Y3FeSb (Pm-3m); PET-OMat-S (machine-learned potential) (remark: without LO-TO splitting); highest Γ-point phonon frequency 175 cm^-1
SrLaPSe (R3m, no. 160); revM06; calculated minimum direct band gap 3.268 eV
ordered PtSe₁.₂Te₀.₈ (P3m1, no. 156); rVV10; bulk modulus K 59 GPa
AuGa₅Te₈ (P4̄2m, no. 111); PET-OMat-S (machine-learned potential); lowest Γ-point phonon frequency excluding acoustic modes (imaginary reported as negative) 24.77 cm^-1; average lattice thermal conductivity at room temperature 0.810 W/m-K; lattice thermal conductivity perpendicular to the c axis at room temperature 1.046 W/m-K; κL along the c axis at room temperature 0.338 W/m-K; average lattice thermal conductivity of the isotopically pure crystal at room temperature 0.817 W/m-K
YScIn2N4 (Pmm2); PET-OMat-S+D3(BJ) (machine-learned potential); V/N 12.8 Å³/atom
NiGe (Pmmn), on the lattice of NiSi; GGA-PBEsol; average nearest-neighbor distance ⟨dNN⟩ 2.285 Å; average nearest-neighbor distance at the 6-coordinate Ge site 2.357 Å
Y₂TiAlC (P4/mmm, no. 123); SCAN+rVV10 (remark: doubtful: the cell and its end members may not have kept one structure); E_mix (ref. Y₃AlC and Ti₃AlC, both Pm3̄m) 107.0 meV atom⁻¹
CdHfN2 (R-3m), +1.6% biaxial strain in the (0001) plane; HSE12; calculated minimum direct band gap 3.711 eV; total energy per atom referenced to zero strain 9.266 meV atom⁻¹; ⟨σ∥⟩ (tension positive) 7.421 GPa
MgAgSe2O6 (C2/m), +2.4% uniaxial strain along [100]; SevenNet-l3i5 (machine-learned potential); lowest Γ-point phonon frequency excluding acoustic modes (imaginary reported as negative) 76.57 cm^-1
Al₅P₃NSb (R3m, no. 160); GGA-PBEsol; calculated Eg 0.00 eV
Ta₆Cr₂MoCo₃ (Immm, no. 71); HSE; formation energy per atom -0.07 eV/atom
LuIn₃O₄F₄ (P1, no. 1); LDA; calculated Eg 1.50 eV
Ti3CuAl2 (P4/mmm); HSE (remark: without LO-TO splitting); highest Γ-point phonon frequency 311 cm^-1
CaAg₄P₂ (Cmmm, no. 65), -0.8% equibiaxial strain in (001); HSE; calculated Eg 0.00 eV
GeO₂ (P2₁/c, no. 14); r²SCAN; V/N 14.9 Å³/atom; vs lab value: GeO2 (P42/mnm): volume = 9.23 Å³/atom (diffraction)
MgScSe2 (R-3m); vdW-DF3-opt2; lowest Γ-point phonon frequency excluding acoustic modes (imaginary reported as negative) 132.3 cm^-1
Ca₂Rh₃Li (R3̄m, no. 166); PET-OMat-S (machine-learned potential); Hill shear modulus 30.08 GPa; Hill Young's modulus EH 80.44 GPa; stiffness matrix element C11 151.7 GPa; stiffness matrix element C12 92.74 GPa; stiffness matrix element C13 36.05 GPa; stiffness matrix element C33 126.3 GPa
BaMgAu2Zn (I-4m2); MACE-MPA-0 (machine-learned potential); stiffness matrix element C44 24.79 GPa; polycrystalline Poisson's ratio ν (Hill average) 0.327; polycrystalline P-wave velocity 2.876 km s⁻¹; aggregate shear-wave velocity VS 1.458 km s⁻¹; Debye temperature from elastic constants 167.3 K
In₅Al₂As₅P₂ (R3m, no. 160); r²SCAN; harmonic average of the effective mass of holes over crystal directions 0.148 m₀
Pb3CdS2Se2 (R3m); GGA-PBEsol; calculated minimum direct band gap 0.393 eV
ordered CsPbCl₂.₅Br₀.₅ (Amm2, no. 38); r²SCAN+SOC; V/N 36.5 Å³/atom
InGa2Al2Sb5 (I-4m2); TASK; CBM effective mass 0.08 m₀
2H-WTe₂, +1.6% axial strain in the [0001] direction; rVV10; V/N 27.0 Å³/atom
V₆Pd₂CuAu (Amm2, no. 38), -1% axial strain in the [001] direction; optB86b-vdW; calculated Eg 0.00 eV